Calculated properties

r2SCAN run on Ca8Ni3Pb in Pm, #6, with the lattice vectors of Ca8CuNi3 finished: electronic density of states near the Fermi level (within about 0.4 eV) = 0.829 states/eV per atom
PBEsol run on Pd12Ag3Sn in P4/mmm, #123 finished: electronic density of states near the Fermi level (within about 0.4 eV) = 0.919 states/eV per atom
PBEsol run on Nb15Co in Cmmm, #65, -1.6% uniaxial strain parallel to [010] finished: electronic density of states near the Fermi level (within about 0.4 eV) = 1.173 states/eV per atom, strain energy Es = 1.382 meV/atom, uniaxial normal stress (compression negative) = -1.461 GPa
PBEsol run on USb2 in P4/nmm, #129 finished: electronic density of states near the Fermi level (within about 0.4 eV) = 2.153 states/eV per atom, highest spin magnetic moment among all atomic sites = 1.815 μB; vs lab value: ordered moment = 1.88 μB (for U)
LDA run on TiMoSe2Te2 in C2/m, #12 finished: electronic density of states near the Fermi level (within about 0.4 eV) = 0.711 states/eV per atom
mBEEF run on GdAg2In in Pm-3m, #221 finished: electronic density of states near the Fermi level (within about 0.4 eV) = 0.523 states/eV per atom, spin polarization near the Fermi level = 25.28 %, highest spin magnetic moment among all atomic sites = 7.213 μB
r2SCAN run on Pt4Cu3AgSb8 in P-3m1, #164 finished: electronic density of states near the Fermi level (within about 0.4 eV) = 0.353 states/eV per atom
LDA run on TiV2NbO8 in P2/m, at 5 GPa finished: electronic density of states near the Fermi level (within about 0.4 eV) = 0.530 states/eV per atom, spin polarization near the Fermi level = 64.61 %, highest spin magnetic moment among all atomic sites = 1.048 μB
PBEsol run on Pt6Al8Si in R-3 finished: electronic density of states near the Fermi level (within about 0.4 eV) = 0.184 states/eV per atom
PBEsol run on CoNiAlSi2 in Pm, #6 finished: electronic density of states near the Fermi level (within about 0.4 eV) = 0.234 states/eV per atom, total-energy difference E − E(ordered P2/c) = 1.771 meV/atom
r2SCAN+rVV10 run on Ta6MoW4Rh in Imm2, #44 finished: electronic density of states near the Fermi level (within about 0.4 eV) = 0.522 states/eV per atom
r2SCAN+rVV10 run on SnMo3Se2Te6 in P3m1, #156 finished: electronic density of states near the Fermi level (within about 0.4 eV) = 0.237 states/eV per atom
r2SCAN+rVV10 run on Ir4Cu5Al3 in P3m1, #156 finished: electronic density of states near the Fermi level (within about 0.4 eV) = 0.505 states/eV per atom
r2SCAN run on Cu3AsTe4 in Pmn21 finished: electronic density of states near the Fermi level (within about 0.4 eV) = 0.396 states/eV per atom
optB88-vdW run on RuCo2Ni2Si10 in R3m, #160, at 3 GPa finished: electronic density of states near the Fermi level (within about 0.4 eV) = 0.271 states/eV per atom
GFN1-xTB (tight binding) run on NbW3S4Se4 in P-6m2, -2% biaxial strain in the (0001) plane finished: electronic density of states near the Fermi level (within about 0.4 eV) = 0.482 states/eV per atom